Computed values

1. fcc palladium(111) slab, 6.8 Å thick film: DFT-PBE work function 5.2 eV [observed: work function 5.67 eV ((111) face, from a review of measurements)]
2. beta-tin elemental silicon(001) slab, 5.3 Å thick film: DFT (LDA) work function 4.2 eV [observed: Si (Fd-3m): work function 4.85 eV (single crystal, (001) face, 2x1 reconstructed clean surface)]